Compound	Symmetry	Method	Remark	Volume [Å³ per atom]	experiment
ruthenium nickel silicide RuNiSi$_4$	P4/mmm	DFT-PBE	-	14.3	-
intermetallic FeAg	P4/mmm	MACE-MPA-0 (machine-learned potential)	-	15.1	-
CdP2	I4122	DFT (r2SCAN)	-	22.4	CdP2 (Pna21): volume 23.07 Å³/atom (diffraction)
cubic SrSnO$_3$	-	PET-OMAD-S+D3(BJ) (machine-learned potential)	-	13.1	SrSnO3 (Pnma): volume 13.13 Å³/atom (diffraction)
ordered Ta$_{0.25}$Nb$_{0.75}$O$_2$	Cmmm	MACE-MPA-0 (machine-learned potential)	-	12.2	-
GeSb$_2$Te$_4$	R$\bar{3}$m	DFT-PBEsol	-	28.8	-
ordered Zr$_{0.5}$Ti$_{0.5}$O$_2$	Pmn2$_1$	MACE-MPA-0+D3(BJ) (machine-learned potential)	-	19.3	-
ordered Al$_{0.75}$Ga$_{0.25}$P	P$\bar{4}$3m	PBE+D4	-	20.3	-
CaFe2As2	Fmmm	DFT-PBE	doubtful	16.6	-
scandium aluminum nitride Sc$_2$AlN$_3$	P$\bar{3}$m1	SevenNet-0 (machine-learned potential)	-	10.5	-
titanium sulfide TiS$_2$	P$\bar{3}$m1	r²SCAN+rVV10	-	19.3	volume 19.14 Å³/atom (diffraction)
Ga$_2$NP	P3m1	CHGNet 0.3.0 (machine-learned potential)	-	16.2	-